| Compound | Symmetry | lab value | Theory | Computed band gap [eV] |
|---|---|---|---|---|
| brownmillerite Sr2In2O5 | #46 | - | GW (G0W0 from HSE06) | 3.23 |
| MgGa2SiN4 | #31 | - | r2SCAN meta-GGA | 3.60 |
| Ca3C3Cl2 | Cmcm | - | HSE06 hybrid DFT | 2.00 |
| Rb3YF6 | #139 | - | HSE06 hybrid DFT | 7.00 |
| BCl3 (trichloroborane) | #176 | - | rev-vdW-DF2 | 4.43 |
| CrP2O7 | #4 | - | HSE06 hybrid DFT | 2.15 |
| SrAs2S4 | #1 | - | HSE06 hybrid DFT | 2.17 |
| Rb2LiVS4 | #70 | - | HSE06 hybrid DFT | 2.58 |
| MgCdGe2P4 | I-4 | - | HSE06 hybrid DFT | 2.18 |
| BaAu5 | P6/mmm | band gap 0 eV (a metal, no gap) | r2SCAN meta-GGA | 0.00 |
| ordered BeTe0.5Se0.5 | #122 | - | HSE06 hybrid DFT | 2.95 |
| Ag2InGaTe4 | I-4 | AgGa0.5In0.5Te2 (alloy, I-42d): band gap 1.14 eV (film, optical absorption) | GW (G0W0 from HSE06) | 1.32 |